DFT results

Calculations on an isolated sheet of YCl3 (biaxial strain ε∥ = -1.5%) with PET-OMAD-S (machine-learned potential) (remark: without LO-TO splitting) yield a top zone-centre optical mode of 305 cm⁻¹. With PBE, we obtain for ordered Zr0.5Hf0.5O2 (P4/mmm) a theoretical Eg of 3.30 eV. Calculations on rock-salt CsCl (Fm-3m) with GW (G₀W₀@PBE) yield a theoretical Eg of 7.57 eV. In experiments on CsCl (Pm-3m), the band gap is 8.3 eV. Calculations on an isolated sheet of Sb2OS2 (uniaxial strain of +1.2% in the sheet plane, transverse to the shortest primitive vector) with LDA yield a conduction band minimum below the vacuum level of 3.72 eV. With PBE, we obtain for η-AuSn4 (Ccce) a volume per atom of 26.8 A^3/atom. Measurements on AuSn4 (Aea2) find a volume of 24.84 Å³/atom (diffraction). Calculations on Cs3CdBr5 (I4/mcm) (keeping the Cs3ZnBr5 lattice) with TPSS yield a theoretical direct gap Eg,dir of 3.440 eV. Calculations on ordered MgS0.8Se0.2 (Imm2) with SevenNet-0+D3(BJ) (machine-learned potential) yield a volume per atom of 22.9 A^3/atom. Calculations on Cd7Al (P4/mmm) with PET-OMat-S (machine-learned potential) yield a formation energy from the elements of 0.06 eV per atom.